Q: What does PBEsol give for Sr2Sn2Se3Te3 (space group Cm) (lattice parameters set to Ca2Sn2Se3Te3 values)?
A: The density of states within about 0.2 eV of the Fermi level is 0.181 states/eV per atom.

Q: What does GFN1-xTB (tight binding) give for Ge2Sn (space group I4/mmm)?
A: The volume is 17.8 Å³ per atom.

Q: What does PBE give for Ca2SnO4 (space group Pbam) (-1.5% uniaxial strain along [001])?
A: The volume is 13.3 Å³ per atom.
As measured, unstrained Ca2SnO4 (Pbam) has a volume of 13.02 Å³/atom (diffraction).

Q: What does PET-MAD-S 1.6+D3(BJ) (machine-learned potential) give for CuAu-ordered InGaSb2 (space group P-4m2)?
A: The volume is 31.4 Å³ per atom.

Task: estimate the rVV10 result for SnSi2C3 (space group P3m1).
Answer: density of states within about 0.2 eV of the Fermi level 0.153 states/eV per atom

Q: What does PBE give for rutile germania (-4.5% uniaxial strain parallel to [001])?
A: The lattice constant a is 4.548 Å, the lattice constant c is 2.763 Å, the density is 6.080 g/cm³, the longest distance from Ge to its first shell of neighbours is 1.982 Å and the mean transverse strain is 1.800 %.
In the lab, unstrained GeO2 (tetragonal, P42/mnm) shows a = 4.396, c = 2.863 Å. In the lab, unstrained GeO2 (α, tetragonal, P42/mnm) shows a density of 6.239 g/cm³ (293 K).

Q: What does PBEsol give for Ba2BiNbO6 (space group Amm2) (7.5 GPa)?
A: The volume is 14.9 Å³ per atom.

Q: What does PBEsol+D3(BJ) give for Al4PAsSb2 (space group Pm) (on the lattice of Ga4PAsSb2)?
A: The calculated band gap is 0.63 eV.

Q: What does r²SCAN give for Na3V2NiO6 (space group P-1)?
A: The net moment is 0.00 μB per atom.

Q: What does HSEsol give for PbZnSSe (space group Pmm2)?
A: The calculated smallest direct gap is 0.943 eV.

Task: estimate the PBE result for Pb8Cd2S5Te5 (space group Cm) (-2% uniaxial strain parallel to [100]).
Answer: energy relative to the unstrained cell 2.233 meV/atom and uniaxial stress, positive in tension -1.126 GPa

Task: estimate the PBE result for a sheet of hafnium disulphide (HfS2) (uniaxial strain of -2% parallel to the shortest primitive vector).
Answer: energy relative to the unstrained cell 3.880 meV/atom and uniaxial stress, positive in tension -1.644 N/m

Q: What does PBEsol give for MgPbO2 (space group P4/nmm) (remark: doubtful: it includes the strain energy of another functional's geometry)?
A: The energy of formation is -1.70 eV per atom.

Q: What does PBE give for wurtzite beryllium sulphide (20 GPa) (remark: without LO-TO splitting)?
A: The top optical phonon is 720 cm⁻¹.

Task: estimate the GW (G0W0 from PBE) result for YNbO4 (space group P-4m2).
Answer: calculated smallest direct gap 3.115 eV
In experiments on YNbO4 (monoclinic fergusonite, C2/c), the band gap is 4.55 eV (powder, UV-vis diffuse reflectance).

Task: estimate the vdW-DF result for Mg2GeSiN4 (space group Pc).
Answer: hole mass (harmonic mean over directions) 1.711 m_e

Task: estimate the PET-OMAD-S (machine-learned potential) result for ZrWO5 (space group Pmn21) (biaxial ε∥ = +2.4%, (010) plane).
Answer: energy relative to the unstrained cell 16.16 meV/atom and mean in-plane stress, positive in tension 6.958 GPa

Q: What does HSE06 give for CuPt-ordered GaP0.5As0.5?
A: The calculated band gap is 1.93 eV.
Measurements on GaP0.5As0.5 (alloy, F-43m) find a band gap of 2.05 eV.

Task: estimate the WC result for purple gold (AuAl2) (space group Fm-3m) (lattice parameters set to AuGa2 values).
Answer: density of states within about 0.2 eV of the Fermi level 0.319 states/eV per atom and mean Fermi velocity 10.87 10⁵ m/s

Q: What does PBEsol give for Ba2TiRuO6 (space group P4/mmm)?
A: The density of states within about 0.2 eV of the Fermi level is 0.369 states/eV per atom, the spin polarisation near the Fermi level is 8.01 %, the shear modulus (Hill average) is 103.3 GPa, the Young's modulus (Hill average) is 261.1 GPa, the elastic constant C11 is 304.6 GPa and the elastic constant C12 is 142.2 GPa.

Task: estimate the PBE result for HfSnSe4 (space group I-4) (lattice parameters set to HfSnS4 values).
Answer: hole mass (harmonic mean over directions) 0.655 m_e

Q: What does PW91 give for a sheet of WMoTe4 (+4% biaxial strain in its plane)?
A: The electron affinity is 4.65 eV.

Task: estimate the PBE result for SnSiC2 (space group P63mc) (-2.4% biaxial strain in the (0001) plane) (remark: without LO-TO splitting).
Answer: top optical phonon 880 cm⁻¹

Task: estimate the PBEsol result for ordered VGe0.25Sn0.75 (space group Cm).
Answer: energy of formation 0.26 eV per atom

Q: What does SevenNet-l3i5 (machine-learned potential) give for NbPtSe2Te2 (space group P2/m)?
A: The energy of formation is -0.45 eV per atom.

Q: What does PBE give for Ga2H3P3O9 (space group P63/m) (lattice parameters set to Sc2H3P3O9 values)?
A: The mean distance to the nearest neighbour is 1.546 Å and the mean distance from the Ga site to its 6 nearest neighbours is 2.046 Å.

Q: What does GLLB-SC give for ordered ZnS0.625Se0.375 (space group P3m1)?
A: The hole mass (harmonic mean over directions) is 0.459 m_e.

Q: What does PBE give for C15 LaNi2 (space group Fd-3m) (-4.5% biaxial strain in the (001) plane, other dimensions held)?
A: The density of states within about 0.2 eV of the Fermi level is 0.597 states/eV per atom, the energy relative to the unstrained cell is 52.13 meV/atom and the mean in-plane stress, positive in tension is -12.56 GPa.

Task: estimate the AM05 result for AgBi2 (space group R-3m).
Answer: density of states within about 0.2 eV of the Fermi level 0.461 states/eV per atom, Drude plasma energy (mean over directions) 8.341 eV, Drude plasma energy (in the basal plane) 9.026 eV, Drude plasma energy (along c) 6.766 eV, resistivity times mean free path, ρλ (mean over directions) 8.757 10⁻¹⁶ Ω m² and resistivity times mean free path, ρλ (in the basal plane) 7.680 10⁻¹⁶ Ω m²

Task: estimate the PBEsol result for KMoSO (space group R3m).
Answer: volume 15.3 Å³ per atom

Task: estimate the rev-vdW-DF2 result for ZnSn5O6 (space group P4mm).
Answer: density 5.882 g/cm³, mean distance to the nearest neighbour 2.186 Å, lattice constant a 3.863 Å, lattice constant c 14.28 Å and mean distance from the Zn site to its 4 nearest neighbours 2.003 Å

Task: estimate the PBE result for In2GaAlO6 (space group R3) (+2.4% axial strain along [1-100] at fixed cross-section).
Answer: mean distance to the nearest neighbour 1.985 Å, shortest distance from Al to its first shell of neighbours 1.905 Å and longest distance from Al to its first shell of neighbours 2.062 Å